crystal; symmetry; system; theory; remark; result; experimental value
Ga4N2PAs; Cm; +3.38% shear, axes [010] and [100]; MS-B86bl; -; near-Fermi-level density of states (DOS, window half-width ≈ 0.2 eV) 0.093 states/eV per atom; -
Mg2Hg3Te5; I-4m2; -; r2SCAN; -; volume 34.8 Å³/atom; -
Cu4ScInAl2S4Se4; C2; (100) biaxial strain, ε_∥ = +2%, ε_⊥ = 0; r2SCAN; -; "average nearest-neighbor distance 2.365 Å; shortest bond length from Al to its first coordination sphere 2.302 Å; distance from Al to its farthest first-shell neighbor 2.421 Å"; -
Cd2AlIn3S8; R-3m; -; LDA; doubtful: it includes the strain energy of another functional's geometry; ΔH_f -0.82 eV atom⁻¹; -
LuOF; R-3m; -; SevenNet-0 (machine-learned potential); -; "second-order elastic constant C44 84.60 GPa; isotropic Poisson ratio (VRH) 0.292; v_L (polycrystal) 4.987 km s⁻¹; transverse acoustic velocity v_T in polycrystalline form 2.701 km s⁻¹; Θ_D (elastic) 387.4 K"; -
Sc2Pd2Pb; P4/mbm; (110) in-plane biaxial strain of -3%; r2SCAN; -; calculated band gap 0.00 eV; -
ecandrewsite (ZnTiO3); -; +0.5% axial strain in the [0001] direction; PET-OMat-S (machine-learned potential); -; "strain energy 0.157 meV atom⁻¹; σ (uniaxial, tension positive) 0.912 GPa"; -
Ag12Al5In; P-62m; -; HISS; -; near-Fermi-level density of states (DOS, window half-width ≈ 0.4 eV) 0.230 states/eV per atom; -
Ag3PS4; Pmn2_1; -; PBEsol; -; volume 20.6 Å³/atom; volume = 21.32 Å³/atom (diffraction)
MoRuCo; P6_3/mmc; -; RPA@r2SCAN; -; ΔH_f 0.06 eV atom⁻¹; -
Sc4SeS2; R-3m; -; r2SCAN+rVV10; -; bulk modulus K 89 GPa; -
CSe2; P6_3/mmc; -; RPA@r2SCAN; -; ΔH_f 1.64 eV atom⁻¹; -
SrVI4; P2/m; -; r2SCAN+D3(BJ); -; volume 38.6 Å³/atom; -
TaP; Cmcm; -; r2SCAN; -; ΔH_f -0.63 eV atom⁻¹; -
Bi3Sb2Se2; C2/m; -; LDA; -; near-Fermi-level density of states (DOS, window half-width ≈ 0.2 eV) 0.303 states/eV per atom; -
CH7P7O4; Pc; pressurized to 4.5 GPa; rVV10; -; calculated minimum direct band gap 1.267 eV; -
BaCaAl4O8; Pm; (100) in-plane biaxial strain of -2.25%; HSE06; -; volume 10.9 Å³/atom; -
CsGaTe2; Ama2; -; PBEsol; -; volume 44.6 Å³/atom; CsGaTe2 (C2/c): volume = 38.40 Å³/atom (diffraction)
C18H8B2N4O4; P-1; pressurized to 2 GPa; CHGNet 0.3.0+D3(BJ) (machine-learned potential); -; volume 9.1 Å³/atom; C18H8B2N4O4 (P-1) at ambient pressure: volume = 11.64 Å³/atom (173 K, diffraction)
NiAs-type AlAs; -; (0001) in-plane biaxial strain of -1%; PBEsol; -; volume 17.9 Å³/atom; unstrained AlAs (F-43m): volume = 22.67 Å³/atom (diffraction)
Sc4BAs2; I4/mmm; -; PBEsol; -; volume 19.0 Å³/atom; -
1T-ZrTe2; P-3m1; -0.8% axial strain in the [1-100] direction; MN15-L; -; "near-Fermi-level density of states (DOS, window half-width ≈ 0.2 eV) 0.261 states/eV per atom; mean carrier speed at the Fermi energy 4.300 10⁵ m/s"; -
Cs2LiVI6; P-3m1; +3% axial strain in the [0001] direction; r2SCAN; -; net spin moment 0.20 μB per atom; -
Cu3Bi; R-3m; -; PBEsol; -; ΔH_f 0.12 eV atom⁻¹; -
Fe2RuAl3; P4/mmm; -; r2SCAN; -; volume 12.8 Å³/atom; -
In6N2P3As; P3m1; -; MACE-MPA-0 (machine-learned potential); -; ΔH_f -0.01 eV atom⁻¹; -
Bi2Sb4O8BrCl; I4/mmm; -; SevenNet-l3i5 (machine-learned potential); without LO-TO splitting; highest-frequency Γ mode without LO–TO splitting 488 cm^-1; -
LaFe2Si; P6_3/mmc; -; PBEsol; -; "second-order elastic constant C13 49.89 GPa; second-order elastic constant C33 156.1 GPa; second-order elastic constant C44 24.15 GPa; maximum local spin moment 1.302 μB; isotropic Poisson ratio (VRH) 0.317; v_L (polycrystal) 5.190 km s⁻¹"; -
MgHg3S2Se2; R3m; -; rMGGAC; -; electron band mass 0.11 m_0; -
Au2GeSe3; Cc; -; r2SCAN; -; Au-site bond length averaged over the 4 nearest neighbours 2.680 Å; -
Y2MnIr4As3; P-4m2; -; SevenNet-l3i5 (machine-learned potential); "not the ground state; doubtful: it relaxed to a cell whose proportions differ from the given one's by over 8%"; "G_VRH 39.62 GPa; E_VRH 109.0 GPa; second-order elastic constant C11 179.8 GPa; second-order elastic constant C12 117.4 GPa; second-order elastic constant C13 122.3 GPa; second-order elastic constant C33 240.4 GPa"; -
full-Heusler MnCo2Al; -; (110) in-plane biaxial strain of -0.8%; PBEsol; -; "mass per unit volume 7.545 g/cc; average nearest-neighbor distance 2.415 Å; shortest bond length from Al to its first coordination sphere 2.416 Å; distance from Al to its farthest first-shell neighbor 2.436 Å; lattice strain perpendicular to the (110) planes 0.482 %"; -